First-principles data

When Cs5Co2O7 (cesium cobalt oxide) (space group Fmm2) is calculated with r²SCAN+U, the net magnetic moment is 0.00 μB/atom. When W7Os3B2C6 (space group P-6m2) is calculated with DFT (r2SCAN), the net magnetic moment is 0.00 μB/atom. We ran at 2090 nm, r²SCAN carried to HSE06's gap by Miller's rule on Li3AlS3 (lithium aluminum sulfide) (space group C2) (wavelength: 2090) and found that its largest phase-matched effective d at 2090 nm is 0.36 pm/V, its phase-matched d²/n³ at 2090 nm is 0.02 pm²/V², its powder's d at 2090 nm is 0.29 pm/V and its largest d for like polarisations at 2090 nm is 0.47 pm/V. We ran r²SCAN+rVV10 on NaCl·H2O (space group Pmma) and found that its net magnetic moment is 0.00 μB/atom. We ran r²SCAN+U on KFeO2 (potassium iron oxide) (space group Ima2) and found that its largest atomic moment is 3.66 μB, its magnetisation is 0.00 T and its lead of parallel spins over the best other order is -331 meV per magnetic atom. In the lab, KFeO2 (Pbca) shows an ordered moment of 3.91 μB (for Fe). We ran r²SCAN+U on CoFeAlO4 (cobalt iron aluminum oxide) (space group Imma) and found that its calculated band gap is 1.07 eV. When NiGa2Se4 (nickel gallium selenide) (space group P-3m1) is calculated with r²SCAN+rVV10, the density is 5.42 g/cm³, the energy above competing phases is -15 meV/atom and the cohesive energy is 3.72 eV/atom. We ran r²SCAN+rVV10 on Yb2Mg(BO3)2 (space group R-3m) and found that its formation energy is -2.99 eV/atom. When CuHg2InSe4 (space group I-42m) is calculated with DFT (r2SCAN), the net magnetic moment is 0.00 μB/atom. We ran DD-r²SCANH with spin-orbit coupling on LaAlCO (space group P4/nmm) and found that its calculated band gap is 2.18 eV. We ran DFT (r2SCAN) on intermetallic ScMn2 (space group Cmcm) and found that its volume is 16.7 Å³/atom. We ran r²SCAN+D4 on PH4Cl (space group P4/nmm) and found that its formation energy is -0.31 eV/atom. In experiments on PH4Cl (phase not stated), the formation enthalpy is -34.7 kcal/mol (298 K).